First-principles data

We ran r²SCANh on TiO₂ (C2/c, monoclinic) and found that its computed minimum direct band gap is 4.953 eV. Experiment gives TiO2 (anatase, I41/amd) a smallest direct gap of 3.98 eV (experiment quoted from earlier work).

We ran LDA on Sn₄SiC₃ (P3m1, trigonal) (remark: doubtful: it includes the strain energy of another functional's geometry) and found that its heat of formation is 0.96 eV per atom.

We ran LDA on In₂PdLi (Fm3̄m, cubic) and found that its heat of formation is -0.53 eV per atom.

When InMn₂Mo₄O₁₇ (P3̄m1, trigonal) is calculated with PBE+U, the average volume per atom is 15.8 Å³ per atom.

When Cr₂PbGeO₆ (P4mm, tetragonal) is calculated with rev-vdW-DF2, the lattice constant a is 3.701 Å, the c-axis lattice parameter is 9.123 Å, the calculated density is 6.377 g cm⁻³ and the average nearest-neighbor distance is 1.912 Å.

When PbBaO₂ (Pma2, orthorhombic) (+1% uniaxial strain along [100]) is calculated with HSE06@PBE, the computed E_gap is 2.50 eV.

When Ge₂Si₃ (R3̄m, rhombohedral) (+4.5% biaxial strain in the (11-20) plane, other dimensions held) is calculated with GFN1-xTB (tight binding), the strain energy is 44.95 meV per atom and the mean in-plane stress (negative in compression) is 6.042 GPa.

We ran PBE+U on CuNi5O8 (R-3m) and found that its heat of formation is -0.98 eV per atom.

When BeS₂ (Cccm, orthorhombic) (+3% biaxial strain in the (001) plane) is calculated with PBE+D3, the electron effective mass m* is 0.32 m0.

We ran PET-MAD-S 1.6 (machine-learned potential) on Li₈SiGeO₈ (Amm2, orthorhombic) and found that its average volume per atom is 9.2 Å³ per atom.

When YRu3AlSi (P63/mmc) is calculated with PBE, the lattice constant a is 5.529 Å, the c-axis lattice parameter is 7.529 Å, the calculated density is 7.452 g cm⁻³ and the average nearest-neighbor distance is 2.588 Å.

When AgRu₂Ta (Fm3̄m, cubic) (at 15 GPa) is calculated with LDA+SOC, the near-Fermi-level density of states (DOS, window half-width ≈ 0.2 eV) is 1.191 states/eV per atom and the Fermi velocity averaged over the Fermi surface is 3.300 10⁵ m/s.

When TiSiC₂ (P6₃mc, hexagonal) (+3% biaxial strain in the (0001) plane, other dimensions held) is calculated with PBE, the average nearest-neighbor distance is 1.956 Å, the shortest Ti nearest-neighbour distance is 2.021 Å and the d_max from Ti to its first coordination shell is 2.148 Å.

When Al₄P₃As (Amm2, orthorhombic) (+2% biaxial strain in the (001) plane, other dimensions held) is calculated with LDA (remark: doubtful), the electron effective mass m* is 0.31 m0.

When ZrHfO₄ (P4̄m2, tetragonal) (+1.6% uniaxial strain along [110], other dimensions held) is calculated with HSE06@PBE, the computed E_gap is 6.15 eV.

When Mn2FeCo (Pmmm) is calculated with MEAM (force field) (remark: doubtful: it relaxed to a cell whose proportions differ from the given one's by over 8%), the K_0 is 172 GPa.

When NbVC (P3m1) (+1.5% biaxial strain in the (11-20) plane) is calculated with PBEsol, the perpendicular strain ε_⊥ along the (112̄0) normal is -0.893 %.

We ran PBE on ZnMnTa (Ama2, orthorhombic) and found that its average volume per atom is 14.1 Å³ per atom.

We ran PBEsol on Al₃CuHf₂ (Cm, monoclinic) (-1% biaxial strain in the (001) plane) and found that its lattice constant a is 9.610 Å, its unit cell dimension b is 4.247 Å, its c-axis lattice parameter is 6.227 Å, its calculated density is 8.457 g cm⁻³, its average nearest-neighbor distance is 2.581 Å and its shortest Al nearest-neighbour distance is 2.414 Å.

When AuCu3-type YIn3 (Pm-3m) is calculated with r²SCAN, the calculated density is 7.305 g cm⁻³, the average nearest-neighbor distance is 3.266 Å, the lattice constant a is 4.618 Å and the avg. NN distance at the In site (12 neighbors) is 3.266 Å. When it is measured, a = 4.594 Å (300 K, X-ray diffraction).

We ran PBE on theta-TaN (P6̄m2, hexagonal) (+1.5% biaxial strain in the (0001) plane) (remark: without LO-TO splitting) and found that its highest phonon wavenumber at q = 0 (without LO–TO splitting) is 510 1/cm.

We ran PBE+U on Co₅Fe₄EuGe₄ (I4/mcm, tetragonal) and found that its average volume per atom is 13.7 Å³ per atom.

When SiTi (I4̄m2, tetragonal) is calculated with optB86b-vdW (remark: doubtful: it includes the strain energy of another functional's geometry), the heat of formation is -0.31 eV per atom. When SiTi (Pnma) is measured, the formation enthalpy is -0.752 eV/atom (direct reaction calorimetry).

When Mn₂Cr₂SrO₈ (C2/m, monoclinic) is calculated with PBE+U, the largest on-site spin moment is 3.240 μB.

When SnGe₉ (Imm2, orthorhombic) (+1.6% uniaxial strain along [001]) is calculated with GFN1-xTB (tight binding), the average volume per atom is 25.1 Å³ per atom.

We ran r²SCAN+rVV10 on a two-dimensional crystal of SnPbSe₃ (+2.4% uniaxial strain in its plane, at right angles to a shortest lattice vector, other dimensions held) (remark: doubtful) and found that its WF is 6.04 eV.

When Zn₂MgO₃ (P6₃mc, hexagonal) (on the lattice of CdZn2O3) is calculated with PBEsol, the single-crystal elastic constant C33 is 163.9 GPa, the single-crystal elastic constant C44 is 41.18 GPa, the Poisson's ratio (Voigt–Reuss–Hill average) is 0.261, the polycrystalline P-wave velocity is 5.887 km/s, the transverse sound velocity v_t of the polycrystalline aggregate is 3.347 km/s and the Debye temperature from elastic wave velocities is 470.1 K.

We ran PET-MAD-S 1.6 (machine-learned potential) on MoReO₆ (P6/mmm, hexagonal) (+3% biaxial strain in the (10-10) plane, other dimensions held) and found that its strain energy is 35.33 meV per atom and its mean in-plane stress (negative in compression) is 12.15 GPa.

When PtZnSi (F-43m) is calculated with r²SCAN, the computed E_gap is 0.00 eV.

We ran GLLB-SC on B₃P₂As (Cmc2₁, orthorhombic) and found that its directional harmonic mean hole mass ⟨1/m_h*⟩⁻¹ is 0.339 m0.

We ran PET-OMat-S (machine-learned potential) on HfMoN2 (P-6m2) and found that its polycrystalline shear modulus in the Voigt-Reuss-Hill approximation is 124.1 GPa, its VRH-averaged elastic modulus E is 325.3 GPa, its single-crystal elastic constant C11 is 436.6 GPa, its single-crystal elastic constant C12 is 184.6 GPa, its single-crystal elastic constant C13 is 208.0 GPa and its single-crystal elastic constant C33 is 507.8 GPa.

We ran PBE on TiHfPb₂O₆ (P4/mmm, tetragonal) and found that its lowest zone-center optical phonon frequency (negative if imaginary) is -221.8 1/cm and its mean high-frequency relative permittivity is 7.386.